Calculated properties

* ordered PbSe0.5Te0.5 (100) surface (space group Pmn21), 4.5 Å thick layer: WC calculated E_gap 1.26 eV; vs measured: bulk PbSe0.5Te0.5 (alloy, Fm-3m): band gap 0.3 eV (300 K, optical gap)
* AgCa2Cu2 (010) surface (space group C2/c), 5.6 Å thick layer: HSE06 (remark: doubtful: it includes the strain energy of another functional's geometry) surface energy γ 0.76 J/m^2
* AlFeHfRh (110) surface (space group F-43m), 8.6 Å thick layer: PBEsol net magnetic moment μ 0.18 Bohr magnetons per atom
* BiSiTe3, two-dimensional crystal: HISS conduction band minimum below the vacuum level 3.75 eV
* AuRu2Ti3 (space group P4/mmm): r2SCAN N(E) within ~0.4 eV of EF 0.702 states/eV per atom
* Mg2RhSi (11-20) surface (space group P63/mmc), 10.4 Å thick layer: HSE06 (remark: doubtful: it includes the strain energy of another functional's geometry) surface energy γ 1.42 J/m^2
* 1T-Te2Zr (space group P-3m1): r2SCAN+D3(BJ) N(E) within ~0.4 eV of EF 0.235 states/eV per atom
* Ni2SeTeY7 (space group Imm2): HSE06 heat of formation -0.84 eV per atom
* Rb4PtAs2 (space group R-3m), Te substituting for As, 1 in 8: r2SCAN+SOC (remark: doubtful: it includes the strain energy of another functional's geometry) ΔE_sub -1.33 eV
* Al3IrTa2 (10-10) surface (space group P63/mmc), 8.9 Å thick layer: HSE06 electron work function 4.01 eV
* ZnTe (space group F-43m), Ni substituting for Zn, 1 in 27: r2SCAN lattice parameter along the a axis 6.104 Å, doped-site bond distance d_avg, averaged over the 4 nearest neighbours 2.556 Å, volume change per atom -0.565 %
* NP2W3 (space group P-62c): PBEsol heat of formation -0.17 eV per atom
* ordered GaTe0.375Se0.625 (space group Cm), two-dimensional crystal, 2 layers thick: rVV10 (remark: doubtful) ionization potential 5.60 eV
* Co2AuCu3Sn6 (space group P312), (11-20) surface, 10.6 Å film: LDA electron work function 4.56 eV
* GeO8SrV2 (space group P-3), neutral oxygen vacancy (Vac_O) (1-fold site), 36-atom supercell: r2SCAN mean outward relaxation of the nearest neighbours around the defect 1.232 Å, largest displacement magnitude among host-lattice atoms 1.232 Å
* BSeTa (space group R-3m), two-dimensional crystal, 1 ML: r2SCAN+D3(BJ) N(E) within ~0.2 eV of EF 0.181 states/eV per atom